First-principles data

Calculations on rhombohedral scandium oxide (R3̄c) with GGA-PBE yield a volumetric mass density of 3.830 g/cm3, an average nearest-neighbor distance of 2.079 Å, a unit-cell parameter a of 5.372 Å, a c-axis lattice parameter of 14.36 Å and an average of the 6 shortest interatomic distances from the Sc site of 2.147 Å. In the lab, Sc2O3 (body-centred cubic, Ia-3) shows a density of 3.864 g/cm³.

Calculations on cubic AgSb₃ (Pm3̄m) with r2SCAN meta-GGA (remark: doubtful) yield a mean density of states in a window of roughly ±0.2 eV centred on E_F of 0.577 states/eV per atom and an average Fermi velocity of 6.926 10⁵ m/s.

With GGA-PBE, we obtain for orthorhombic IrPtSi₂ (Pmn2₁) (in the unit cell of IrNiSi₂) an average nearest-neighbor distance of 2.372 Å and an average of the 10 shortest interatomic distances from the Pt site of 2.589 Å.

Calculations on monoclinic In₃Al₂GaP₃As₃ (Cm) (under uniaxial strain of -3% in the [001] direction, other dimensions fixed) with GGA-PBEsol yield a calculated electronic band gap of 1.1 eV.

With PBE+D3(BJ), we obtain for a freestanding sheet of SnGeSb₄Se₈ an average nearest-neighbor distance of 2.773 Å, a separation of the outermost nuclei along the surface normal of 10.61 Å, a unit-cell parameter a of 3.993 Å, a cell length b of 6.919 Å and an average of the 6 shortest interatomic distances from the Sb site of 2.884 Å.

Calculations on tetragonal LaPd₂Ge₂ (I4/mmm) (uniaxial [001] strain of -3%) with r2SCAN meta-GGA yield a mean ε_trans of 1.222 %.

Calculations on hexagonal Rb₅AgSe₃ (P6̄2m) with GGA-PBE yield a volume per atom of 43 A^3/atom.

With rSCAN, we obtain for monoclinic AuCuSi₄Sn₄ (C2) a mean density of states in a window of roughly ±0.2 eV centred on E_F of 0.285 states/eV per atom.

Calculations on rhombohedral zinc metastannate (R32) with HSE06@PBE yield a calculated electronic band gap of 3.0 eV. As measured, ZnSnO3 (R-3) has an optical gap of 3.7 eV (at an unstated temperature, by optical absorption).

With GGA-PBEsol, we obtain for scotlandite (lead sulfite) a volume per atom of 14 A^3/atom. Experimentally, it has a volume of 14.77 Å³/atom (diffraction).

Calculations on Cu5ZnP2BiAs (Amm2) with GGA-PBE yield a volume per atom of 17 A^3/atom.

With vdW-DF, we obtain for tetragonal ordered Si₁.₅Ge₀.₅C (I4̄m2) (uniaxial [110] strain of -0.8%) a calculated electronic band gap of 0.0 eV.

Calculations on rhombohedral NaAgTa₂O₆ (R3) with GGA-PBEsol yield a volumetric mass density of 8.192 g/cm3, an average nearest-neighbor distance of 2.064 Å, a unit-cell parameter a of 5.494 Å, a c-axis lattice parameter of 13.70 Å and an average of the 6 shortest interatomic distances from the Na site of 2.591 Å.

Calculations on rock-salt scandium nitride (Fm3̄m) with GGA-PBEsol yield a polycrystalline Poisson's ratio ν (Hill average) of 0.188, a polycrystalline longitudinal sound velocity of 10.03 km/s, a shear sound speed (polycrystalline) of 6.220 km/s and a Debye temperature derived from elastic moduli of 913.1 K. In experiments on it, the Debye temperature is 721 K.

Calculations on akimotoite (magnesium metasilicate) (R3̄) with rigid-ion Morse (force field) yield a G_VRH of 76.75 GPa, a Young's modulus (Voigt–Reuss–Hill average) of 202.9 GPa, a stiffness matrix element C11 of 361.6 GPa, a stiffness matrix element C12 of 154.0 GPa, a stiffness matrix element C13 of 81.87 GPa and a stiffness matrix element C33 of 353.9 GPa. Experimentally, it has a shear modulus of 130 GPa (Brillouin scattering), a C11 of 472 GPa (ilmenite structure, 298 K), a C12 of 168 GPa (ilmenite, single crystal), a C13 of 70 GPa (ilmenite structure, 298 K) and a C33 of 382 GPa (ilmenite, single crystal). Experimentally, MgSiO3 (phase not stated) has a Young's modulus of 90 GPa (ceramic).

With r2SCAN+D3(BJ), we obtain for trigonal ordered InSe₀.₇₅S₀.₂₅ (P3̄m1) (P3̄m1 ordered phase, 17% dissimilar pairs) a volumetric mass density of 5.239 g/cm3, an average nearest-neighbor distance of 2.614 Å, a unit-cell parameter a of 3.984 Å and a c-axis lattice parameter of 33.58 Å.

With GGA-PBEsol, we obtain for simple cubic Bi (Pm-3m) a volume per atom of 33 A^3/atom. When Bi (R-3m) is measured, the volume is 35.39 Å³/atom (diffraction).

With MACE-MPA-0 (machine-learned potential), we obtain for cubic MnRuNiGe (F4̄3m) (remark: without LO-TO splitting) a maximum zone-center phonon frequency (no LO-TO splitting) of 221 cm-1.

With MACE-MPA-0 (machine-learned potential), we obtain for BaBiO3 (Pm-3m) (started as R32) a heat of formation of -2.0 eV/atom.

With GGA-PBE, we obtain for wurtzite aluminum phosphide a minimum optical phonon frequency ω_min at the Γ point (imaginary modes negative) of 105.2 cm-1 and an orientationally averaged electronic relative permittivity ε_r,∞ of 8.203. Measurements on AlP (cubic, F-43m) find an electronic permittivity of 7.4.

Calculations on LiH2OCl (Cmcm) with GGA-PBE yield an effective mass of electrons of 0.47 m_e.

Calculations on tetragonal K₂HgO₂ (I4/mmm) (under uniaxial strain of +1% in the [110] direction, other dimensions fixed) with HSE06@PBE yield a calculated electronic band gap of 3.6 eV.

Calculations on Ga3AlSb4 (P3m1) with GGA-PBE yield a heat of formation of -0.2 eV/atom.

Calculations on tetragonal Hf₃Zr₄C₂N₅ (I4mm) (biaxially strained by +1.6% in the (001) plane, cell otherwise fixed) with GGA-PBEsol yield a mean density of states in a window of roughly ±0.4 eV centred on E_F of 0.271 states/eV per atom, a strain energy per atom of 11.93 meV per atom and a half-trace of the in-plane stress tensor (compression negative) of 9.932 GPa.

With GGA-PBE, we obtain for hexagonal ordered ZnS₀.₅Se₀.₅ (P6₃mc) a minimum optical phonon frequency ω_min at the Γ point (imaginary modes negative) of 44.22 cm-1.

Calculations on NiO2 (R-3m) (started as R-3m) with PET-MAD-S 1.6 (machine-learned potential) (remark: doubtful: it includes the strain energy of another functional's geometry) yield a total energy with respect to the I4/m structure of -55.62 meV per atom.

Calculations on orthorhombic tantalum pentoxide (Cmmm) with GGA-PBEsol yield an orientationally averaged electronic relative permittivity ε_r,∞ of 5.513, a mean long-wavelength refractive index of 2.348 and a minimum optical phonon frequency ω_min at the Γ point (imaginary modes negative) of -35.32 cm-1. Experiment gives Ta2O5 (phase not stated) an electronic permittivity of 4.84 (refractive index squared) and a refractive index of 2.28 (at 400 nm).

With GGA-PBEsol, we obtain for monoclinic CuCo₂InO₄ (C2/m) (+2% (001) biaxial strain) a mean density of states in a window of roughly ±0.2 eV centred on E_F of 0.489 states/eV per atom, a strain energy per atom of 6.722 meV per atom and a half-trace of the in-plane stress tensor (compression negative) of 5.012 GPa.

With MACE-MPA-0 (machine-learned potential), we obtain for rock-salt titanium nitride a G_VRH of 163.9 GPa, a Young's modulus (Voigt–Reuss–Hill average) of 401.4 GPa, a stiffness matrix element C11 of 542.7 GPa, a stiffness matrix element C12 of 92.25 GPa and a stiffness matrix element C44 of 132.3 GPa. Experiment gives TiN (Fm-3m) a shear modulus of 173 GPa (Brillouin scattering), a Young's modulus of 440 GPa, a C11 of 625 GPa (cubic), a C12 of 165 GPa (cubic) and a C44 of 163 GPa (cubic).

Calculations on orthorhombic TiSi₂O₆ (C222) (biaxially strained by +2.4% in the (100) plane, cell otherwise fixed) with DFT-LDA yield an average nearest-neighbor distance of 1.651 Å, a minimum first-shell coordination distance d_min of O of 1.624 Å and a longest O bond length in the first coordination shell of 1.813 Å.

Calculations on orthorhombic LiScSTe (Pmm2) (-3% (001) biaxial strain) with PET-OMat-S (machine-learned potential) yield a volume per atom of 22 A^3/atom.

Calculations on tetragonal lead(II) oxide (P4₂/mmc) with r2SCAN meta-GGA yield a stiffness matrix element C44 of 22.61 GPa, a polycrystalline Poisson's ratio ν (Hill average) of 0.397, a polycrystalline longitudinal sound velocity of 3.028 km/s, a shear sound speed (polycrystalline) of 1.252 km/s and a Debye temperature derived from elastic moduli of 156.2 K.